Computed values

| formula | symmetry | case | functional | remark | calculated smallest direct gap [eV] | experiment |
|---|---|---|---|---|---|---|
| CsO | Immm | - | GLLB-SC | - | 4.785 | - |
| ordered CuIn<sub>0.5</sub>Ga<sub>0.5</sub>O<sub>2</sub> | P-3m1, trigonal | +2.4% (0001) biaxial strain | DFT (PBEsol) | - | 0.906 | - |
| Ru<sub>4</sub>Ge<sub>3</sub>C | R3, rhombohedral | - | HSE06 hybrid DFT | doubtful: the step to a band edge, which was taken from another method's bands, may not hold here | 0.686 | - |
| ordered WS<sub>0.5</sub>Se<sub>1.5</sub> | P2/m, monoclinic | +2% biaxial strain parallel to (001), zero out-of-plane strain | HSE06@PBE | - | 1.743 | - |
| BC<sub>2</sub>N | Pmm2, orthorhombic | -0.75% (100) biaxial strain | DFT-LDA | - | 1.879 | - |
| SnGeSiS<sub>6</sub> | Cc, monoclinic | -3% biaxial strain parallel to (001), zero out-of-plane strain | DFT (PBE) | - | 1.827 | - |
| lutetium indium gallium oxide (LuInGa<sub>2</sub>O<sub>6</sub>) | P-3m1, trigonal | - | PBE0 | doubtful | 2.284 | - |
| Ta<sub>2</sub>O<sub>5</sub> (tantalum(V) oxide) | Pmmn, orthorhombic | -1% (001) biaxial strain | HSE06@PBE | - | 4.851 | unstrained Ta2O5 (Amm2): band gap 4.0 eV (powder, diffuse reflectance) |
| scandium indium yttrium nitride (ScIn<sub>2</sub>YN<sub>4</sub>) | P3m1, trigonal | -3% (11-20) biaxial strain | HSE06 hybrid DFT | - | 1.752 | - |
| PbPTe3 | - | sheet | HSE06@PBE | - | 1.621 | - |
| ordered Ga<sub>0.75</sub>Al<sub>0.25</sub>P<sub>0.75</sub>Sb<sub>0.25</sub> | Pmm2, orthorhombic | - | HSE06 hybrid DFT | - | 1.465 | - |
| HfZr3O8 | P-42m | -1% biaxial strain in the (001) plane | DFT (PBEsol) | - | 4.253 | - |
| AgPS<sub>3</sub> | C2/m, monoclinic | - | HSE06 hybrid DFT | - | 2.744 | - |
| barium zirconium tin oxide (Ba<sub>3</sub>ZrSn<sub>2</sub>O<sub>9</sub>) | P4/mmm, tetragonal | - | DFT (PBE) | - | 1.555 | - |
| GeSi<sub>2</sub>N<sub>4</sub> | Cc, monoclinic | - | DFT (PBEsol) | - | 3.492 | - |
| InGaO3 | I4/mcm | - | DFT (PBEsol) | - | 0.498 | InGaO3 (β-Ga2O3 type, C2/m): band gap 3.3 eV (approximate) |
| HfSn3O8 | Pm | +1.6% uniaxial strain along [100], other dimensions held | PBE0 | - | 4.709 | - |
| La2Cl3Br3 | Pm | +5.4% shear strain between [010] and [001] | PBE0 | - | 5.625 | - |
| Cs<sub>2</sub>NiF<sub>6</sub> (caesium hexafluoronickelate(IV)) | Fm-3m, cubic | - | vdW-DF-cx | - | 1.672 | - |
| orthorhombic barium titanium oxide | - | +3.6% (001) biaxial strain | GW (G0W0 from PBEsol) | - | 3.866 | unstrained BaTiO3 (tetragonal, P4mm): smallest direct gap 3.05 eV (single crystal, 298 K, from k^2 extrapolation, optical absorption edge) |
| HfNF | F-43m | -2.4% uniaxial strain along [111] | DFT (PBE) | - | 4.047 | - |
| lithium strontium gallium telluride (Li<sub>3</sub>SrGaTe<sub>4</sub>) | P-43m, cubic | - | DFT (PBEsol) | - | 0.641 | - |
| ordered Sn<sub>0.5</sub>Ge<sub>0.5</sub>Te | C2/m, monoclinic | +1.5% (100) biaxial strain | HSE06@PBE | - | 0.538 | - |
| CdHgMg2Se4 | Pmm2 | - | HSE06@PBE | - | 1.756 | - |